Computed values

Compound; Symmetry; System; Method; Remark; Result; measured
TiVAl2; -; (100) film, about 8 Å thick ({110} on the underlying tetragonal axes); PBEsol; -; density of states within about 0.2 eV of the Fermi level 0.748 states/eV per atom; -
delafossite copper gallium oxide; R-3m, #166; Pd at the Cu position, with 14.3% palladium; PBE0; doubtful; calculated widest gap near the Fermi level 1.654 eV; undoped CuGaO2 (R-3m): band gap 2.55 eV (powder, optical absorption)
O4TiV; Pmc21, #26; -; HSE06; -; largest spin moment on one atom 1.026 μB; -
arsenic triselenide; P-3m1, #164; two-dimensional crystal, 2 monolayers; r2SCAN+D3(BJ); -; electron affinity 4.54 eV; -
As2BaP; C2/m, #12; Si at the P position, 1 out of 8; r2SCAN+SOC; doubtful: it includes the strain energy of another functional's geometry; substitution energy 0.97 eV; -
Ga2Hg3I3InTe3; P31m, #157; -; LDA; -; bulk modulus 35 GPa; -
HfMo3Si8Ti4; Pmm2, #25; -; LDA; -; density of states within about 0.4 eV of the Fermi level 0.574 states/eV per atom; -
AsGaIn2P2; Cm, #8; neutral missing P atom (site 1 of 4), calculated in a cell of 36 atoms; r2SCAN; -; "mean outward shift of the defect site's first shell of neighbours -0.159 Å; largest shift of a host atom 0.551 Å"; -
LaOSn; P4/nmm, #129; -; HSE06; -; bulk modulus 66 GPa; -
In3ScZr2(010) slab; Cmmm, #65; d_slab = 13.3 Å; PBEsol; -; density of states within about 0.2 eV of the Fermi level 1.076 states/eV per atom; -
graphite (C); P63/mmc; Al substituting for C (site 1 of 2), 1 in 48; MS0; doubtful: the moment doesn't fit the electron count, so bands are partly filled on this k-mesh; "net spin moment of the cell 0.693 μB; largest spin moment on one atom 0.065 μB"; -
InGaSe3; Cc; -; r2SCAN; -; mean distance from Ga to its 4 nearest neighbours 2.437 Å; -